{"formula": "Ba1 Ca3 O4", "sg": "Cmmm", "case": "at 3 GPa", "xc": "SevenNet-0 (machine-learned potential)", "mean atomic volume [Å³ per atom]": 15.6}
{"formula": "ZrNbV2Ge2", "sg": "P4mm", "xc": "PET-OMat-S (machine-learned potential)", "formation energy [eV/atom]": -0.57}
{"formula": "B2 Cu2 S3 Se1", "sg": "Pc", "case": "+3% uniaxial strain along [100]", "xc": "LDA", "computed lowest direct bandgap [eV]": 1.753}
{"formula": "Y2Pt3Pd3", "sg": "Pmmm", "case": "+2% biaxial strain in the (001) plane", "xc": "r2SCAN", "lattice parameter a [Å]": 4.143, "b-axis lattice constant [Å]": 4.177, "cell parameter along the c axis [Å]": 8.083, "ρ_calc [g/cm^3]": 12.85, "mean NN distance [Å]": 2.892, "minimum distance from Pd to its nearest neighbors [Å]": 2.889}
{"formula": "Ca1 Se2 Y1", "sg": "P4/mmm", "xc": "LDA", "DOS within ~0.4 eV of E_F [states/eV per atom]": 0.311}
{"formula": "Sr1 Te3 Zn2", "sg": "P-3m1", "xc": "r2SCAN", "ρ_calc [g/cm^3]": 5.961, "mean NN distance [Å]": 2.964, "lattice parameter a [Å]": 4.258, "cell parameter along the c axis [Å]": 10.66, "avg. NN distance at the Zn site (6 neighbors) [Å]": 2.923}
{"formula": "Au4 Bi1 In2 Sb1", "sg": "Fmmm", "xc": "PET-OMat-S (machine-learned potential)", "remark": "doubtful: it relaxed to a cell whose proportions differ from the given one's by over 8%", "mean atomic volume [Å³ per atom]": 24.5}
{"formula": "thallium lead iodide", "sg": "Cmcm", "xc": "AM05", "harmonic average of the effective mass of holes over crystal directions [m_0]": 0.632}
{"formula": "ScNi4Cu", "sg": "F-43m", "xc": "HSE06", "DOS within ~0.2 eV of E_F [states/eV per atom]": 0.374}
{"formula": "Nb6AlGa", "sg": "Pm-3", "case": "on the lattice of Nb6AlSn", "xc": "optB86b-vdW", "computed band gap [eV]": 0.00}
{"formula": "Hg1 Mn1 Te2", "sg": "R-3m", "case": "spins parallel", "xc": "SCAN+rVV10", "DOS within ~0.4 eV of E_F [states/eV per atom]": 0.329, "spin polarization around the Fermi energy [%]": 55.98, "highest spin moment of any atom [Bohr magnetons]": 3.664}
{"formula": "anatase TiO2", "sg": "I41/amd", "xc": "vdW-DF-C09", "formation energy [eV/atom]": -3.37, "measured": "formation enthalpy = -3.246 eV/atom (anatase, 298 K)"}
{"formula": "ZrAg2Ga", "sg": "Fm-3m", "xc": "r2SCAN", "remark": "without LO-TO splitting", "highest Γ-point phonon frequency [cm^-1]": 171}
{"formula": "chromium diantimonide", "sg": "Pnn2", "case": "-1% uniaxial strain along [100]", "xc": "PBEsol", "DOS within ~0.4 eV of E_F [states/eV per atom]": 0.429, "highest spin moment of any atom [Bohr magnetons]": 2.465, "E(ε) − E(0) [meV atom⁻¹]": 0.788, "uniaxial tensile stress (negative in compression) [GPa]": -1.139, "measured": "unstrained CrSb2 (marcasite, Pnnm): ordered moment = 1.94 μB (for Cr, neutron diffraction)"}
{"formula": "C1 N2 O2 Y2", "sg": "P63/mmc", "xc": "r2SCAN", "single-crystal elastic constant C33 [GPa]": 249.7, "single-crystal elastic constant C44 [GPa]": 8.18, "Poisson's ratio (Voigt–Reuss–Hill average)": 0.402}
{"formula": "tungsten disulfide", "sg": "P-6m2", "case": "-0.75% biaxial strain in the (0001) plane", "xc": "r2SCAN+D3(BJ)", "mean atomic volume [Å³ per atom]": 18.3, "measured": "unstrained WS2 (R3m): volume = 17.74 Å³/atom (diffraction)"}
{"formula": "mercurous iodide", "sg": "I4/mmm", "case": "at 0.5 GPa", "xc": "GW (G0W0 from r2SCAN)", "computed lowest direct bandgap [eV]": 3.055}
{"formula": "WCo5", "sg": "Cmmm", "xc": "PBEsol+DMFT", "maximum dynamically screened moment of a d shell in the paramagnetic state [Bohr magnetons]": 0.479, "highest instantaneous on-site magnetic moment of the d electrons [Bohr magnetons]": 1.529, "quasiparticle mass renormalisation": 1.732}
{"formula": "Cr1 O8 Rb1 S2", "sg": "P-3", "case": "+1.2% shear strain between [0001] and [1-100]", "xc": "HSE06", "mean NN distance [Å]": 1.629, "minimum distance from S to its nearest neighbors [Å]": 1.439, "distance from sulfur to the furthest atom in its first coordination sphere [Å]": 1.472}
{"formula": "In5 N2 Sb3", "sg": "Imm2", "xc": "PET-OMat-S (machine-learned potential)", "remark": "doubtful: it relaxed to a cell whose proportions differ from the given one's by over 8%", "formation energy [eV/atom]": 0.13}
{"formula": "Br1 Cs2 F3 Pd1", "sg": "Amm2", "case": "-2.25% biaxial strain in the (001) plane", "xc": "HSE06", "computed lowest direct bandgap [eV]": 3.415, "E(ε) − E(0) [meV atom⁻¹]": 3.395, "average of the two in-plane principal stresses (tension taken as positive) [GPa]": -0.824}
{"formula": "PbGe3Si14C2", "sg": "Pm", "case": "+1% biaxial strain in the (100) plane", "xc": "PET-MAD-S 1.6 (machine-learned potential)", "mean atomic volume [Å³ per atom]": 19.8}
{"formula": "Sb2AsTe", "sg": "P2/m", "case": "P2/m order with 67% unlike pairs", "xc": "mTASK", "computed band gap [eV]": 0.00}
{"formula": "Mg2 S4 Sn1", "sg": "I-42m", "xc": "r2SCAN", "mean atomic volume [Å³ per atom]": 25.3}
{"formula": "Ba1 F6 Os1", "sg": "R-3m", "case": "at 10 GPa", "xc": "r2SCAN", "remark": "doubtful: the result may have an error that comes from the set-up or the analysis", "highest spin moment of any atom [Bohr magnetons]": 1.187}
{"formula": "seleninyl fluoride", "sg": "Pca21", "xc": "TASK", "remark": "doubtful", "harmonic average of the effective mass of holes over crystal directions [m_0]": 1.966}
{"formula": "Ga5 H9", "sg": "I4mm", "xc": "evGW0@r2SCAN", "computed band gap [eV]": 4.92}
{"formula": "Al1 Ba1 Ge1", "sg": "P-6m2", "xc": "WC", "remark": "without LO-TO splitting", "highest Γ-point phonon frequency [cm^-1]": 341}
{"formula": "Fe6 Ga1 Ge1", "sg": "P-6m2", "case": "-1% biaxial strain in the (0001) plane", "xc": "r2SCAN", "out-of-plane strain normal to (0001) [%]": 0.509}
{"formula": "Ge1 In2 S2 Te2", "sg": "Pmm2", "case": "at 0.5 GPa", "xc": "GAM", "computed band gap [eV]": 0.00}
{"formula": "Hf2Ir2CoNiAl2", "sg": "P-4m2", "case": "-1% uniaxial strain along [100]", "xc": "SevenNet-l3i5 (machine-learned potential)", "E(ε) − E(0) [meV atom⁻¹]": -1.577, "uniaxial tensile stress (negative in compression) [GPa]": -0.409}
{"formula": "Ge2 Ni3 Ru3 Si2", "sg": "Cm", "case": "+1% biaxial strain in the (010) plane", "xc": "r2SCAN", "distance from ruthenium to the furthest atom in its first coordination sphere [Å]": 3.287, "out-of-plane strain normal to (010) [%]": -0.988}